CrB-type ScSi, -2% [010] uniaxial strain / r2SCAN meta-GGA / a: 4.012 Å / b lattice parameter: 9.696 Å / length of lattice vector c: 3.666 Å / D_calc: 3.402 g/cm³ / average distance from each atom to its closest neighbor: 2.568 Å / shortest Sc–neighbor distance in the first coordination shell: 2.721 Å [experimental value: ScSi (Cmcm): a = 3.988, b = 9.882, c = 3.659 Å (powder, experimental cell quoted from ICSD 42946, on the paper's own axes); unstrained ScSi (CrB type, Cmcm): density = 3.36 g/cm³]
HfZrTiS6 (hafnium zirconium titanium sulfide) (P3m1, No. 156), +1.5% [11-20] uniaxial strain / r2SCAN+D3(BJ) / softest optical mode frequency at q = 0 (negative if unstable): 20.41 cm⁻¹
intermetallic Ag2ScPd2 (C2/m, No. 12) / HSE06 hybrid DFT / formation enthalpy: -0.56 eV atom⁻¹
intermetallic Nb2Ag (I4/mmm, No. 139) / AM05 / formation enthalpy: 0.12 eV atom⁻¹
beta1-Ni3Si, sheared by +4.5% between the [110] and [001] axes / HSE06 hybrid DFT (remark: without LO-TO splitting) / highest Γ-point phonon frequency: 348 cm⁻¹
Hf2N2S (P-3m1), +0.75% uniaxial strain along [0001] / N12 / theoretical minimum vertical band gap: 1.986 eV
LaCo2Si (R-3m) / DFT (PBEsol) / atomic volume: 16.8 Å^3/atom
YGaN2 (yttrium gallium nitride) (P-4m2, No. 115) / GLLB-SC / hole effective mass mh* harmonically averaged over directions: 1.599 mₑ
intermetallic RuIr2 (Cmcm, No. 63) / DFT (PBEsol) / density of electronic states g(E) within roughly 0.4 eV on either side of the Fermi level: 1.016 states/eV per atom / isotropically averaged Drude plasma energy: 7.953 eV / ρ0λ averaged over transport directions: 4.677 10⁻¹⁶ Ω m²
AgCuAu2 (Pmm2) / HSE06 hybrid DFT / density of electronic states g(E) within roughly 0.2 eV on either side of the Fermi level: 0.207 states/eV per atom / average electron speed at the Fermi level: 12.92 10⁵ m/s
BaCa2I6 (barium calcium iodide) (P-31m, No. 162) / HISS / theoretical band gap: 5.30 eV
intermetallic MgZrIrCo (F-43m, No. 216) / HISS / atomic volume: 15.2 Å^3/atom